Calculated properties

Formula, Space group, Case, Functional, Cell volume per atom [Å3/atom], experiment
monoclinic ScLuAl2Se6, P21/c, -, SevenNet-0 (machine-learned potential), 24, -
TiVC2, R-3m, -, GFN1-xTB (tight binding), 9, -
AlBP2, P1, P1 order, GGA-PBEsol, 16, -
tetragonal TaRuCo2, P4/mmm, -, GGA-PBE, 13, -
SrZnRuO4, I4mm, -, r²SCAN, 13, -
Sr2TiRuO6, P4/mmm, -1.5% biaxial strain in the (001) plane, GGA-PBEsol, 12, -
monoclinic Pd2Ni2SiGe3, Pm, "(001) biaxial strain, ε = -1%", SevenNet-0 (machine-learned potential), 15, -
tetragonal NaZnAs, P4/nmm, -, PET-OMAD-S (machine-learned potential), 20, -
rhombohedral Sn2PbSi, R3m, -, r²SCAN, 33, -
monoclinic Ag2CuAl, Cm, "Cm site ordering, fraction of unlike pairs = 100%", PET-MAD-S 1.6 (machine-learned potential), 15, -
hexagonal K3Mo2Cl9, P63/mmc, "(0001) biaxial strain, ε = +3.6%", GGA-PBE, 30, unstrained K3Mo2Cl9 (P63/m): volume 25.91 Å³/atom (diffraction)
tetragonal BaGa2ZrO6, P4/mmm, -, r²SCAN, 11, -
tetragonal CuAlO2, I-42d, -, vdW-DF-cx, 11, CuAlO2 (R-3m): volume 10.04 Å³/atom (diffraction)
monoclinic Sb4GaVO10, Cm, "(001) biaxial strain, ε = -0.8%", GGA-PBE, 15, -
Ga2PAs, P-4m2, +0.5% biaxial strain in the (100) plane, MACE-MPA-0 (machine-learned potential), 22, -
tetragonal PbSnO3, P4mm, at p = 4 GPa, PET-OMat-S (machine-learned potential), 14, PbSnO3 (Fd-3m) at ambient pressure: volume 15.39 Å³/atom (diffraction)
orthorhombic Al2Sc3N5, Immm, -, PET-OMAD-S (machine-learned potential), 10, -
trigonal CdHgSeTe, P3m1, -1% axial strain in the [0001] direction, Stillinger-Weber (force field), 31, -
T1-phase NaNbO3, Cmcm, "(001) biaxial strain, ε = -4.5%", GGA-PBEsol, 11, unstrained NaNbO3 (Pbcm): volume 11.88 Å³/atom (diffraction)
monoclinic Ni4GeSi3, Pm, -, optB88-vdW, 13, -
monoclinic TiMoRu3Co3, Pm, -, r²SCAN, 13, -
AuAg3, Pmmn, -1.2% uniaxial strain along [010], EAM (force field), 17, -
cubic V4W4SnSi3, P-43m, -, r²SCAN, 18, -
MoReS2Se2, P3m1, -, PBE+D3(BJ), 18, -